First-principles data

* NbO2 [Fddd]: SevenNet-l3i5 (machine-learned potential) average volume per atom 13 A^3/atom [measured: NbO2 (I41/a): volume 11.71 Å³/atom (diffraction)]
* In1 Nb2 S4 Sc1 Se4 [Cm]: PBE+D3(BJ) average volume per atom 22 A^3/atom
* Al1 B1 In3 P5 [Cm]: DFT-r2SCAN average volume per atom 21 A^3/atom
* Si3GeO8 [C2]: DFT-PBEsol average volume per atom 15 A^3/atom
* half-Heusler ScPdSb: DFT-r2SCAN average volume per atom 21 A^3/atom
* Cr1 O6 Re1 [P4/mmm]: DFT-PBEsol (remark: doubtful) average volume per atom 12 A^3/atom
* Ga1 O6 Sr2 V1 [Fm-3m]: DFT-PBEsol average volume per atom 11 A^3/atom
* Ni1 Pt1 Si2 Ti2 [Pmn21]: DFT-PBEsol average volume per atom 14 A^3/atom
* Rh3Cu2Pd [P-62m]: DFT-PBE average volume per atom 14 A^3/atom
* As1 In4 P2 Sb1 [I-42m]: GFN1-xTB (tight binding) average volume per atom 29 A^3/atom
* Li1 Na1 Nb1 S6 Ta1 [R3]: DFT-PBE average volume per atom 21 A^3/atom
* ordered Sc0.5Al0.5N [I41/amd]: MACE-MPA-0 (machine-learned potential) average volume per atom 10 A^3/atom